Mg3SSe2 (space group Imm2) by SevenNet-l3i5 (machine-learned potential) (remark: without LO-TO splitting) -> top zone-centre optical mode 319 cm^-1
Cu4O3 (space group I41/amd), -4.5% biaxial strain in the (001) plane by WC -> DOS within ~0.4 eV of EF 0.476 states/eV per atom, spin polarization ratio near the Fermi energy 4.22 %, maximum local spin moment 0.180 μ_B [experiment: Cu4O3 (I41/amd): ordered moment = 0.46 μB (for Cu, on Cu²⁺, the only magnetic site, by neutron diffraction, on a natural single crystal)]
La3TiAl2O9 (space group Cmmm) by r²SCAN+rVV10 (remark: doubtful) -> maximum local spin moment 0.703 μ_B
Cs2AgAlF6 (space group Fm-3m) by MACE-MPA-0 (machine-learned potential) -> bulk modulus K 41 GPa
ScInGa2O6 (space group R3), under biaxial strain of +1.5% in the (0001) plane by DFT-PBEsol -> ε⊥ (normal to the (0001) plane) -1.330 %
TaSiC2 (space group P3m1) by rSCAN (remark: doubtful) -> DOS within ~0.4 eV of EF 0.169 states/eV per atom
Nb2O5 (space group Cmmm) by DFT-PBE -> V/N 14.1 Å³ per atom [experiment: Nb2O5 (C2/c): volume = 11.91 Å³/atom (diffraction)]
zincblende aluminum arsenide, external pressure of 2 GPa by DFT-PBE -> ε(0) 11.3 [experiment: AlAs (zincblende, F-43m) at ambient pressure: static permittivity = 10.1 (300 K)]